DFT results

LDA gives TiRh₂In in Fm-3m an E_form of -0.69 eV/atom.

PBEsol predicts that cubic TiC (+1.6% biaxial strain in the (110) plane) has a calculated band gap of 0.00 eV.

HSE06@PBE gives wurtzite AlN in P6₃mc (+2% biaxial strain in the (0001) plane, other dimensions held) a calculated lowest direct bandgap of 5.062 eV. Experimentally, unstrained AlN (hexagonal, P63mc) has a band gap of 6.28 eV (0 K).

PBE+D3 gives MgHgS₂ in P-4m2 (-1% biaxial strain in the (001) plane) an electron effective mass m* of 0.16 m0.

PBEsol predicts that C15 TaV2 in Fd-3m (+3% biaxial strain in the (001) plane) has a room-temperature resistivity of 82.5 μΩ cm.

PBE gives ZrHf₃N₄ in Pm-3m a density of states within about 0.2 eV of the Fermi energy of 0.318 states/eV per atom.

PBEsol predicts that TiCoAs in F-43m (on the lattice of TiCoSb) has a mh* (harmonic average over directions) of 0.674 m0 and a largest local magnetic moment (spin contribution) of 0.000 μ_B.

TASK gives Ga₂ScN₃ in I-4m2 a calculated band gap of 3.06 eV.

RPBE gives hexagonal MgB₂ (-1.5% uniaxial strain along [11-20]) a density of states within about 0.2 eV of the Fermi energy of 0.234 states/eV per atom, a mean carrier speed at the Fermi energy of 8.326 10⁵ m/s, a strain energy of 2.791 meV atom⁻¹ and an axial stress under uniaxial loading (tensile positive) of -6.232 GPa.

PBE gives MoCu₂Al in F-43m a density of states within about 0.2 eV of the Fermi energy of 0.857 states/eV per atom, a mean carrier speed at the Fermi energy of 2.650 10⁵ m/s, a near-EF spin polarization of 14.12 % and a largest local magnetic moment (spin contribution) of 0.813 μ_B.

PBE gives B1 LiCl (at 2.5 GPa) a Poisson's ratio (Hill) of 0.244, a speed of sound (longitudinal, polycrystalline) of 5.903 km s⁻¹, a transverse wave speed cT in a polycrystalline solid of 3.434 km s⁻¹ and a Debye temperature (elastic) of 450.6 K. As measured, LiCl (Fm-3m) at ambient pressure has a Poisson's ratio of 0.245 (298 K) and a Debye temperature of 422 K. As measured, LiCl (NaCl structure, Fm-3m) at ambient pressure has a longitudinal speed of sound of 5.26 km/s (polycrystal, derived from elastic constants and density, VRH average) and a transverse speed of sound of 3.058 km/s (polycrystal, derived from elastic constants and density, VRH average).

MACE-MPA-0 (machine-learned potential) predicts that NiAs-type PtSb in P6₃/mmc has a cell volume per atom of 21.5 A^3/atom. When it is measured, the volume is 20.10 Å³/atom (diffraction).

MACE-MPA-0 (machine-learned potential) gives ZrNbC₂ in Pmmn (2 + 2 superlattice) an E_form of -0.73 eV/atom.

PBEsol predicts that Si₅Sn in R32 has a bulk modulus of 86 GPa.

WC gives Cr3Si-type V₃Pt a density of states within about 0.2 eV of the Fermi energy of 1.424 states/eV per atom.

r2SCAN predicts that TiHfCN in P4/mmm has a Debye temperature (elastic) of 682.0 K.

PBEsol predicts that GaAlN₂ in R-3m has an elastic modulus C33 of 588.5 GPa, an elastic modulus C44 of 146.1 GPa, a Poisson's ratio (Hill) of 0.211, a speed of sound (longitudinal, polycrystalline) of 9.104 km s⁻¹, a transverse wave speed cT in a polycrystalline solid of 5.512 km s⁻¹ and a Debye temperature (elastic) of 876.8 K.

r2SCAN gives Pt2Si in I4/mmm (at 5 GPa) a ΔV/V0 of -2.075 %.

PBE gives Be in P6₃/mmc a cell volume per atom of 7.9 A^3/atom. Experimentally, it has a volume of 8.11 Å³/atom (diffraction).

HSE06@PBE predicts that hexagonal GaN has a calculated lowest direct bandgap of 3.198 eV. When it is measured, the band gap is 3.4 eV (hexagonal).

LDA predicts that Ru₃Rh in P-6m2 has a density of states within about 0.2 eV of the Fermi energy of 0.839 states/eV per atom and a mean carrier speed at the Fermi energy of 5.440 10⁵ m/s.

r2SCAN gives CoGe in Pm-3m a Debye temperature (elastic) of 300.9 K. In experiments on CoGe (P213), the Debye temperature is 403 K (calorimetric, T^3 term of the low-temperature heat capacity).

PBEsol gives ZnSiN₂ in R-3m (-0.8% biaxial strain in the (0001) plane) a mh* (harmonic average over directions) of 0.662 m0, a Voigt–Reuss–Hill shear modulus of 133.3 GPa, an isotropic Young's modulus in the Voigt–Reuss–Hill (VRH) scheme of 343.0 GPa, an elastic modulus C11 of 581.5 GPa and an elastic modulus C12 of 143.0 GPa.

GW (G₀W₀@PBE) predicts that cubic diamond (C) (+0.8% biaxial strain in the (001) plane) has a calculated band gap of 5.19 eV. In experiments on unstrained C (diamond, Fd-3m), the band gap is 5.3 eV (300 K).